evGW@r2SCAN run on Mg2Se5TeZn4 (Cm), under biaxial strain of -1% in the (100) plane finished: calculated band gap = 2.78 eV
HSEsol run on ε-I4Te, under biaxial strain of +1.2% in the (001) plane (remark: doubtful: the step to a band edge, which was taken from another method's bands, may not hold here) finished: calculated direct gap E_g,dir = 2.557 eV
HSE06 run on YTe (P-6m2) finished: volume = 29.3 Å^3/atom; vs measured: YTe (Fm-3m): volume = 28.30 Å³/atom (diffraction)
HSE06 run on BaAl2Sn2O8 (P-3) finished: conduction-band effective mass = 0.46 mₑ
PET-OMAD-S (machine-learned potential) run on Nb3Mo3SiGe (R3) finished: lowest zone-center optical phonon frequency (negative if imaginary) = 136.4 cm-1
SevenNet-0 (machine-learned potential) run on As2Be4PRb (C2/m) finished: Voigt–Reuss–Hill shear modulus = 19.82 GPa, Hill Young's modulus E_H = 51.64 GPa, second-order elastic constant C11 = 68.72 GPa, second-order elastic constant C12 = 29.87 GPa, second-order elastic constant C13 = 27.48 GPa, second-order elastic constant C33 = 87.96 GPa
PET-OMat-S (machine-learned potential) run on Ca2Ni3P (R-3m) finished: lowest zone-center optical phonon frequency (negative if imaginary) = 106.5 cm-1
PBEsol run on F2HgMn (C2/m), under biaxial strain of +1% in the (001) plane finished: longest Hg–neighbour distance in the first coordination sphere = 3.546 Å, strain along the (001) plane normal = -1.502 %
PET-OMat-S (machine-learned potential) run on Al5Ni2Pt (I4/mmm) finished: volume = 13.6 Å^3/atom
r2SCAN run on B-type O3Y2 finished: reciprocal of the direction-averaged inverse hole effective mass = 1.357 mₑ, median photon energy of the optical transitions = 9.428 eV
mTASK run on PbSi3C2Ge2 (P-4m2) finished: N(E) within ~0.2 eV of E_F = 0.146 states/eV per atom
LDA run on GaN2NiZr4 (P-6m2), using the Ti4NiGaN2 cell parameters finished: N(E) within ~0.2 eV of E_F = 0.553 states/eV per atom
r2SCAN run on NbW4CrN6 (P-6m2), spins alternating (10-10) planes finished: N(E) within ~0.4 eV of E_F = 0.358 states/eV per atom, maximum spin magnetic moment on a single atom = 3.114 μB
PET-OMat-S (machine-learned potential) run on Y3Li4Ge4 (Immm) (remark: without LO-TO splitting) finished: highest optical phonon frequency at Γ = 456 cm-1
r2SCAN+SOC run on Au2La3 (R-3c) finished: volume = 29.8 Å^3/atom
rVV10 run on OPb (Cmc21), using the SnO cell parameters finished: mean NN distance = 2.302 Å, ⟨d_NN⟩ (Pb site, 4-fold coordination) = 2.379 Å